DFT results

compound & space group & system & theory & atomic volume [A^3/atom] & experimental value \\
\hline
hexagonal RbPb$_2$PBr$_2$ & P$\bar{6}$m2 & biaxially strained by -2% in the (0001) plane & RPBE & 34.5 & - \\
orthorhombic Ba$_3$Ti$_2$SnO$_9$ & Cmmm & at 2.5 GPa & PBEsol+U & 13.1 & - \\
rhombohedral Li$_2$SbNbO$_6$ & R$\bar{3}$ & +1% uniaxial strain parallel to [11$\bar{2}$0] & PBEsol & 10.6 & - \\
monoclinic NiPtAg$_6$Cu$_8$ & Pm & biaxially strained by +2.4% in the (010) plane & PET-OMAD-S (machine-learned potential) & 14.0 & - \\
wurtzite AlN & P63mc & at 3 GPa & PBEsol & 10.4 & AlN (P63mc) at ambient pressure: volume = 10.43 Å³/atom (diffraction) \\
LuInTa2O8 & P2 & +3% biaxial strain in the (001) plane & r²SCAN & 12.7 & - \\
orthorhombic TiNiSi & Pnma & -0.5% biaxial strain in the (010) plane & PBEsol & 12.7 & unstrained TiNiSi (Pnma): volume = 13.19 Å³/atom (diffraction) \\
trigonal Ti$_4$Al$_2$CN & P$\bar{3}$m1 & - & WC & 13.3 & - \\